First-principles data

Compound & Space group & Case & Theory & Bulk modulus [GPa] & measured \\
\hline
Hf2ZnN & P63/mmc & - & r2SCAN+rVV10 & 158 & - \\
Ca2RuIrO6 & P21/c & - & DFT (r2SCAN) & 194 & - \\
InAlTe3 & Cc & - & r2SCAN+rVV10 & 26 & - \\
silicon (Si) & - & - & DFT (r2SCAN) & 97 & bulk modulus 100 GPa (single crystal, 298 K, from single-crystal elastic constants) \\
MgHgGe2P4 & I-4 & - & r2SCAN+rVV10 & 76 & - \\
Ti3BiTe & P4/nmm & - & DFT (r2SCAN) & 37 & - \\
Sc3PbO & Pm-3m & - & r2SCAN+rVV10 & 106 & - \\
TaNi4Al3 & R-3m & - & DFT (r2SCAN) & 188 & - \\
Zr3Al2N & P4132 & no spin & DFT (r2SCAN) & 146 & - \\
TiTaAl6 & P4/mmm & - & DFT (r2SCAN) & 129 & - \\
SmCoO3 & Pnma & - & DFT (r2SCAN) & 209 & - \\
As4Se5 & P21 & - & DFT (r2SCAN) & 6 & - \\
Ni4TiGeO8 & Immm & - & r2SCAN+U & 152 & - \\
ThScSn & I4/mmm & - & DFT (r2SCAN) & 79 & - \\
V4WCr & Cmmm & - & DFT (r2SCAN) & 175 & - \\
Ti2Al4C5 & R-3m & - & DFT (r2SCAN) & 200 & - \\
Cs2AgTaTe4 & Fddd & - & r2SCAN+rVV10 & 16 & - \\
MgMnSe2 & R-3m & - & DFT (r2SCAN) & 68 & - \\
Y3GaO6 & R-3 & - & DFT (r2SCAN) & 159 & - \\
BaAs2 & Pc & - & DFT (r2SCAN) & 29 & - \\
Tc3Fe13 & Amm2 & - & DFT (r2SCAN) & 196 & - \\
Mg3Sb2 & P-3m1 & - & r2SCAN+rVV10 & 47 & bulk modulus 38 GPa (trigonal CaAl2Si2-type, 300 K, equation of state fit to powder XRD) \\
YBeBi & Cmcm & - & r2SCAN+rVV10 & 37 & - \\
Be2SnSiP4 & I-4 & - & DFT (r2SCAN) & 88 & - \\
trinickel boride (Ni3B) & Pnma & - & DFT (r2SCAN) & 251 & - \\
niobium tin carbide MAX phase & - & - & DFT (r2SCAN) & 171 & bulk modulus 180 GPa (211 MAX phase, hexagonal, powder, 300 K, high-pressure synchrotron XRD in DAC) \\
Ba5Cd2Sb4O2 & C2/m & - & r2SCAN+rVV10 & 45 & - \\
CaIr3B2 & P6/mmm & - & DFT (r2SCAN) & 245 & - \\
Fe3Zn & Cmmm & - & DFT (r2SCAN) & 154 & - \\
Ba2VO4 & P21/c & - & r2SCAN+U & 69 & - \\
CaZr(AsO4)2 & I-4m2 & - & DFT (r2SCAN) & 148 & - \\
Ni7Cu2 & I4/mmm & - & DFT (r2SCAN) & 205 & - \\